Simulation summary

fluorite-type cobalt disilicide, uniaxially strained by +1.2% along [111] by GFN1-xTB (tight binding) -> V/N 13.7 Å³/atom [measured: unstrained CoSi2 (Fm-3m): volume = 12.87 Å³/atom (diffraction)]
LiAlH4 (lithium aluminium hydride) (I41/a), uniaxially strained by +1% along [001] by PBEsol -> V/N 8.5 Å³/atom [measured: unstrained LiAlH4 (P21/c): volume = 11.47 Å³/atom (diffraction)]
Ba2 O6 Sn1 Ta1 (P4/mmm), ε_biax = +3% in the (001) plane by SevenNet-0 (machine-learned potential) -> V/N 15.3 Å³/atom
Ca1 O6 Pb1 Ru1 Zr1 (F-43m) by PBEsol -> V/N 12.8 Å³/atom
ordered W0.75Mo0.25Te0.25Se1.75 (Pm), ε_biax = -1.5% in the (001) plane by GFN1-xTB (tight binding) (remark: doubtful: it relaxed to a cell whose proportions differ from the given one's by over 8%) -> V/N 19.0 Å³/atom
SnSi3O8 (R3m), at 7.5 GPa by PET-OMat-S (machine-learned potential) -> V/N 18.7 Å³/atom
Cd6ZnSTe6 (Cm), +1% biaxial strain in the (100) plane by PET-OMat-S+D3(BJ) (machine-learned potential) -> V/N 32.5 Å³/atom
Lu2CdS4 (Fd-3m), +0.8% biaxial strain in the (001) plane by r2SCAN -> V/N 24.4 Å³/atom [measured: unstrained Lu2CdS4 (Fd-3m): volume = 23.41 Å³/atom (diffraction)]
Bi1 La1 O6 Ti2 (P4/mmm), 12 GPa by PET-OMat-S (machine-learned potential) -> V/N 11.8 Å³/atom
Pd3CuIn2 (P-6m2), at 12 GPa by SevenNet-0 (machine-learned potential) -> V/N 15.4 Å³/atom
Ba2FeNbO6 (BFN) (I4/mmm) by PET-OMat-S (machine-learned potential) -> V/N 13.9 Å³/atom
ordered Hf0.5Zr0.5N (P4/mmm), 6 GPa by RPBE -> V/N 11.8 Å³/atom